Crystal, Symmetry, System, observed, Method, Remark, Result
GaAl3P3Sb, Cm, -, -, r²SCAN, -, ΔHf -0.49 eV atom⁻¹
Pt3Ni2Au, P4/mmm, -, -, GGA-PBEsol, -, average DOS within approximately ±0.2 eV of the Fermi level 1.269 states/eV per atom; spin polarization near the Fermi level -40.39 %; G_Hill 75.51 GPa; VRH Young's modulus 205.1 GPa; elastic stiffness c11 379.7 GPa; elastic stiffness c12 160.0 GPa
EuLaPd2Sb2, P-3m1, -, -, HISS, -, magnetization M 1.17 μB per atom
Co4NiPd3Si4, I-42m, fixed Pt4NiPd3Si4 cell, -, HSE06, -, calculated bandgap 0.00 eV
RbFeO3, R-3m, -, -, MACE-MPA-0 (machine-learned potential), -, G_Hill 19.18 GPa; VRH Young's modulus 50.58 GPa; elastic stiffness c11 85.45 GPa; elastic stiffness c12 33.18 GPa; elastic stiffness c13 19.25 GPa; elastic stiffness c33 103.9 GPa
NbRhAu, I4mm, -, -, revTPSS, doubtful: it includes the strain energy of another functional's geometry, ΔHf -0.28 eV atom⁻¹
InGaBP3, P63mc, -, -, HSE06, -, calculated lowest direct band-gap energy E_dir 0.678 eV
KBeBr3, Cmc21, -, -, GGA-PBEsol, -, ω_max(Γ) of the simulation cell 540.3 cm^-1
Hf2NbC3, P-3m1, uniaxially strained by +1.6% along [0001], -, HSE06, -, softest optical mode frequency at q = 0 (negative if unstable) 115.8 cm^-1
GaAl2P2As, I-4m2, +4.5% axial strain along [110] at fixed cross-section, -, HSE06, -, calculated bandgap 2.13 eV
Rb4AuCl3, Cmmm, -, -, MACE-MPA-0 (machine-learned potential), -, bulk modulus 15 GPa
trirutile-type nickel tantalate, -, -, "ordered moment 1.93 μB (for Ni, at 2 K, by neutron diffraction, on a powder)", r²SCAN+rVV10, -, largest atomic spin magnetic moment 1.690 μB
BiSbAs2, R3m, uniaxially strained by +0.5% along [1-100], -, rVV10, -, mean atomic volume 30.0 Å3/atom
Pt3TeS2Se3, Cm, uniaxially strained by -2% along [010], -, r²SCAN+D3(BJ), without LO-TO splitting, highest phonon wavenumber at q = 0 (without LO–TO splitting) 324 cm^-1
ZrO2, Pbca, on the lattice of SnO2, "unstrained ZrO2 (phase not stated): electronic permittivity 4.8 (refractive index squared), refractive index 2.19", r²SCAN, -, softest optical mode frequency at q = 0 (negative if unstable) 80.53 cm^-1; ⟨ε∞⟩ 4.446; mean long-wavelength refractive index 2.109
VFe4AlSn2, R-3m, -, -, PET-OMat-S (machine-learned potential), -, ΔHf -0.04 eV atom⁻¹
CuS (cupric sulfide), P63mc, biaxially strained by -2.4% in the (0001) plane, -, HSE06, doubtful, strain energy per atom 4.380 meV atom⁻¹
Ru3InSi2, P4/mmm, -, -, PET-MAD-S 1.6 (machine-learned potential), -, bulk modulus 193 GPa
In3AsS3, Cm, -, -, HSE06, -, mean atomic volume 28.4 Å3/atom
Al4P3As, P-4m2, -, -, HSE06, -, transverse sound velocity vt of the polycrystalline aggregate 4.274 km s⁻¹; ΘD (elastic) 512.5 K
Li5Pt, P-62m, -, -, HISS+SOC, -, mean atomic volume 15.4 Å3/atom
In2Ga2P3As, Cmm2, -, -, GGA-PBEsol, -, G_Hill 38.54 GPa; VRH Young's modulus 97.97 GPa; ν (Hill average) 0.271; calculated Vickers hardness (empirical relation) 5.819 GPa; aggregate compressional wave velocity VP 5.062 km s⁻¹
Cd2HgMgTe4, Pmm2, -, -, r²SCAN+D3(BJ)+SOC, -, calculated lowest direct band-gap energy E_dir 0.899 eV
InGa4N3As2, R3m, -, -, TASK, -, calculated bandgap 0.00 eV
MgAg2SnS4, P-42m, biaxially strained by -3% in the (001) plane, -, GGA-PBEsol, -, calculated lowest direct band-gap energy E_dir 0.463 eV
Y2ScIn3Se6, C2/m, -, -, GGA-PBEsol, doubtful: it relaxed to a cell whose proportions differ from the given one's by over 8%, mean atomic volume 26.2 Å3/atom
RbBiSe2, R-3m, -, -, LDA (VWN), -, calculated bandgap 0.99 eV
CaPb2F6, Immm, -, -, HSE06, -, calculated bandgap 5.78 eV
Rb2PdF3Cl, Amm2, strained +2.25% in shear between [001] and [010], -, SevenNet-l3i5 (machine-learned potential), without LO-TO splitting, highest phonon wavenumber at q = 0 (without LO–TO splitting) 463 cm^-1
PdPtS2, I4122, -, -, r²SCAN, -, "G_Hill 28.32 GPa; VRH Young's modulus 79.08 GPa; ω_max(Γ) of the simulation cell 446.7 cm^-1; energy of mixing ΔE_mix (reference states: PtS and PdS, both in space group P42/mmc) -1.628 meV atom⁻¹; ν (Hill average) 0.396"
Hf2TiAg, P4/mmm, -, -, HISS, -, average DOS within approximately ±0.2 eV of the Fermi level 0.462 states/eV per atom; mean Fermi velocity ⟨vF⟩ 3.146 10⁵ m/s
AuIn, P4/nmm, -, -, HSEsol, -, mean atomic volume 20.3 Å3/atom